How well do first-principles methods describe Th3P4-type La3S4?

### Debye temperature
| source | value | notes |
|---|---|---|
| DFT (r2SCAN) | 257 K | calculated |
| DFT (PBEsol) | 311.6 K | calculated |
| experiment | 227 K | calorimetric, low-temperature heat capacity |

### Thermal expansion at 300 K
| source | value | notes |
|---|---|---|
| PBEsol, quasi-harmonic to first order | 14.1 10⁻⁶/K | calculated |
| DFT (PBEsol) | 15.3 10⁻⁶/K | calculated |
| experiment | 11.4 10⁻⁶/K | - |

### Cohesive energy
| source | value | notes |
|---|---|---|
| DFT (r2SCAN) | 5.84 eV/atom | calculated |
| r2SCAN+rVV10 | 6.07 eV/atom | calculated |
| DFT (PBE) | 5.74 eV/atom | calculated |
| experiment | 971.2 kcal/mol, or 6.016 eV per atom | - |

### Bulk modulus
| source | value | notes |
|---|---|---|
| DFT (LDA) | 92.1 GPa | calculated |
| r2SCAN+D3 | 83.2 GPa | calculated |
| vdW-DF-cx | 85.2 GPa | calculated |
| DFT (PBEsol) | 84.96 GPa | calculated |
| r2SCAN, Reuss's bound at 300 K | 72.6 GPa | calculated |
| DFT (PBE) | 74.7 GPa | calculated |
| hybrid DFT (HSE06) | 83.8 GPa | calculated |
| r2SCAN+D4 | 81.6 GPa | calculated |
| AM05 | 82 GPa | calculated |
| revPBE | 66.4 GPa | calculated |
| optB88-vdW | 79.1 GPa | calculated |
| PBEsol, Reuss's bound at 300 K, on the crystal relaxed again in that | 79.6 GPa | calculated |
| vdW-DF2 | 62.7 GPa | calculated |
| DFT (r2SCAN) | 78.9 GPa | calculated |
| experiment | 71.3 GPa | experimental value quoted in Table 1 |
| experiment | 74 GPa | - |

### Resistivity at 300 K
| source | value | notes |
|---|---|---|
| DFT (PBEsol) | 238.3 μΩ cm | calculated |
| phonons alone in r2SCAN, at 300 K | 356.6 μΩ cm | calculated |
| DFT (r2SCAN) | 359.6 μΩ cm | calculated |
| experiment | 350 μΩ cm | cubic, 300 K |

### Formation energy
| source | value | notes |
|---|---|---|
| DFT (LDA) | -2.292 eV/atom | calculated |
| r2SCANh | -2.512 eV/atom | calculated |
| RPBE | -2.075 eV/atom | calculated |
| vdW-DF3-opt2 | -2.317 eV/atom | calculated |
| r2SCAN+rVV10 | -2.504 eV/atom | calculated |
| LAK | -2.405 eV/atom | calculated |
| revPBE+D3 | -2.332 eV/atom | calculated |
| hybrid DFT (HSE06) | -2.371 eV/atom | calculated |
| BEEF-vdW | -2.219 eV/atom | calculated |
| DFT (PBE) | -2.175 eV/atom | calculated |
| revTPSS | -2.289 eV/atom | calculated |
| PBE0 | -2.391 eV/atom | calculated |
| DFT (PBEsol) | -2.241 eV/atom | calculated |
| DFT (r2SCAN) | -2.469 eV/atom | calculated |
| experiment | -401 kcal/mol, or -2.48 eV/atom | formation enthalpy, 298 K |

### Density
| source | value | notes |
|---|---|---|
| r2SCAN+rVV10 | 5.46 g/cm³ | calculated |
| DFT (PBEsol) | 5.67 g/cm³ | calculated |
| DFT (r2SCAN) | 5.39 g/cm³ | calculated |
| DFT (PBE) | 5.41 g/cm³ | calculated |
| experiment | 5.44 g/cm³ | x-ray |
| experiment | 5.34 g/cm³ | pycnometry |

### Volume
| source | value | notes |
|---|---|---|
| DFT (PBE) | 23.88 Å³/atom | calculated |
| AM05 | 22.88 Å³/atom | calculated |
| optB86b-vdW | 23.37 Å³/atom | calculated |
| DFT (r2SCAN) | 23.99 Å³/atom | calculated |
| DFT (LDA) | 22.3 Å³/atom | calculated |
| MACE-MPA-0 (machine-learned potential) | 23.63 Å³/atom | calculated |
| hybrid DFT (HSE06) | 23.64 Å³/atom | calculated |
| DFT (PBEsol) | 22.8 Å³/atom | calculated |
| PBE+D3 | 23.02 Å³/atom | calculated |
| SCAN | 23.89 Å³/atom | calculated |
| PBE0 | 23.65 Å³/atom | calculated |
| optB88-vdW | 23.86 Å³/atom | calculated |
| r2SCAN0 | 23.83 Å³/atom | calculated |
| B3LYP | 24.96 Å³/atom | calculated |
| experiment | 23.52 Å³/atom | diffraction |
| experiment | 23.76 Å³/atom | diffraction |

### Superconducting temperature
| source | value | notes |
|---|---|---|
| anisotropic Eliashberg theory in PBEsol | 13.7 K | calculated |
| r2SCAN, by McMillan's formula | 15 K | calculated |
| DFT (r2SCAN) | 16 K | calculated |
| anisotropic Eliashberg theory in r2SCAN | 16.6 K | calculated |
| isotropic Eliashberg theory in r2SCAN | 16.2 K | calculated |
| isotropic Eliashberg theory in PBEsol | 13.1 K | calculated |
| r2SCAN, by Allen and Dynes formula | 17 K | calculated |
| experiment | 8 K | γ, Th3P4 type, approximate value |
| experiment | 8.25 K | γ, Th3P4 type, stoichiometric composition |
| experiment | 8.2 K | Th3P4 type |
| experiment | 8.3 K | - |

### Grüneisen parameter at 300 K
| source | value | notes |
|---|---|---|
| PBEsol, quasi-harmonic to first order | 2.01 | calculated |
| experiment | 1.32 | 295 K, experimental thermodynamic value from Fütterer et al. 1988 |
| experiment | 2 | high-temperature value |